DFT results

CaPt3B [No. 99]
functional: SevenNet-l3i5 (machine-learned potential)
atomic volume: 16.1 Å^3/atom

In2AlAs2Sb [No. 156]
functional: HSE06
elastic constant C44: 27.05 GPa
Poisson's ratio νH in the Hill approximation: 0.272
Vickers hardness (empirical model): 4.536 GPa
polycrystalline longitudinal sound velocity: 4.334 km s⁻¹
polycrystalline transverse sound velocity: 2.427 km s⁻¹
θD from the mean sound velocity: 262.8 K

MgHg6Te7 [No. 160], -0.8% uniaxial strain parallel to [0001]
functional: PET-MAD-S 1.6+D3(BJ) (machine-learned potential)
atomic volume: 34.5 Å^3/atom

Sc3CoAl3Ge2 [No. 189], biaxially strained by +1.5% in the (10-10) plane
functional: HSE06
theoretical band gap: 0.00 eV

CaLa2AgAl3Ge2 [No. 38]
functional: PBEsol
bulk elastic modulus: 70 GPa

Ir2Cu [No. 139]
functional: PBEsol
electrical resistivity at 300 K: 11.7 μΩ cm

Ta3Sc2Zn [P4/mmm]
functional: PET-OMat-S (machine-learned potential)
Hill shear modulus: 24.65 GPa
VRH-averaged elastic modulus E: 68.95 GPa
elastic constant C11: 164.5 GPa
elastic constant C12: 81.34 GPa
elastic constant C13: 89.57 GPa
elastic constant C33: 171.2 GPa

Sr3SSe2 [No. 164]
functional: LDA
electron band mass: 0.37 m_e

Ni3Co4Ge2 [No. 164]
functional: PBEsol
atomic volume: 10.9 Å^3/atom

TiZrCu [No. 107]
functional: r2SCAN-L
mean density of states in a window of roughly ±0.2 eV centred on EF: 0.646 states/eV per atom
average band velocity magnitude at EF: 3.199 10⁵ m/s

Ga3Al4N7 [No. 160]
functional: OFR2
electron band mass: 0.24 m_e

ordered Cd0.2Zn0.8O [No. 160], biaxially strained by +2% in the (0001) plane
functional: MACE-MPA-0 (machine-learned potential)
lowest zone-center optical phonon frequency (negative if imaginary): 42.54 cm⁻¹

ReB2 [R-3m]
functional: mBEEF
atomic volume: 8.7 Å^3/atom
lab value: ReB2 (P63/mmc): volume 9.08 Å³/atom (diffraction)

SnMgSe2 [No. 186], +0.8% uniaxial strain parallel to [1-100]
functional: r2SCAN+rVV10
remark: without LO-TO splitting
highest phonon wavenumber at q = 0 (without LO–TO splitting): 305 cm⁻¹

Bi2CrInO6 [No. 146]
functional: HSE06
theoretical band gap: 3.11 eV

Na2YBiTe4 [No. 10], biaxially strained by +2% in the (100) plane
functional: r²SCAN
remark: without LO-TO splitting
highest phonon wavenumber at q = 0 (without LO–TO splitting): 169 cm⁻¹

InGaSbAs [No. 26]
functional: r²SCAN
remark: without LO-TO splitting
highest phonon wavenumber at q = 0 (without LO–TO splitting): 228 cm⁻¹

ordered PbS0.4Se0.6 [No. 166]
functional: PET-OMAD-S (machine-learned potential)
elastic constant C44: 43.34 GPa
Poisson's ratio νH in the Hill approximation: 0.297
polycrystalline longitudinal sound velocity: 3.155 km s⁻¹
polycrystalline transverse sound velocity: 1.696 km s⁻¹
θD from the mean sound velocity: 187.2 K

Cd3Ga3Te2SeI3 [No. 157]
functional: ωB97X
theoretical Eg^dir: 5.786 eV

In4SiGeS2Te4 [No. 38]
functional: LDA
mean density of states in a window of roughly ±0.4 eV centred on EF: 0.414 states/eV per atom

RbKCdS2 [No. 119]
functional: PBEsol
electron band mass: 0.22 m_e

ScZrIn [No. 194]
functional: HSE06
mean density of states in a window of roughly ±0.2 eV centred on EF: 1.037 states/eV per atom
Hill shear modulus: 42.39 GPa
VRH-averaged elastic modulus E: 109.6 GPa
elastic constant C11: 139.6 GPa
elastic constant C12: 88.49 GPa
elastic constant C13: 42.94 GPa

Ba2Ga2TaNbO10 [No. 2], under biaxial strain of +2.4% in the (001) plane, other dimensions fixed
functional: PBEsol
total (electronic + ionic) dielectric constant: 32.2

MnFe7 [No. 225], lattice fixed to that of MnNi7
functional: HSE06
lowest zone-center optical phonon frequency (negative if imaginary): 122.8 cm⁻¹

NaCuC2 [P4/mmm], +0.5% uniaxial strain along [100]
functional: mBEEF
strain-induced change in total energy: 0.052 meV/atom
applied uniaxial stress (σ > 0 for tension): 0.303 GPa

RbNaZn2P2 [No. 99]
functional: PBEsol
formation energy from the elements: -0.39 eV atom⁻¹

ordered Sc0.5Ga0.5N [No. 8], -1% uniaxial strain parallel to [010]
functional: HSE06
remark: without LO-TO splitting
highest phonon wavenumber at q = 0 (without LO–TO splitting): 714 cm⁻¹

SrPdAuSi2 [I-4m2], -1.2% uniaxial strain along [110]
functional: HSE06
remark: doubtful: the k-mesh, or the interpolation on it, may be too coarse
strain-induced change in total energy: 0.736 meV/atom
applied uniaxial stress (σ > 0 for tension): -0.944 GPa

Hf2InC MAX phase [P63/mmc], at 12 GPa
functional: HSE06
theoretical band gap: 0.00 eV
lab value: Hf2InC (211 MAX phase, P63/mmc) at ambient pressure: band gap 0 eV (a metal, no gap)

Bi2InSe4Cl [No. 12]
functional: SCAN0
theoretical band gap: 2.40 eV

perovskite lanthanum yttrium oxide
functional: PBEsol
lowest zone-center optical phonon frequency (negative if imaginary): 61.69 cm⁻¹
mean clamped-ion dielectric constant: 4.654
directionally averaged long-wavelength refractive index: 2.157

HfRhPtIn [No. 119]
functional: HSE12s
theoretical band gap: 0.00 eV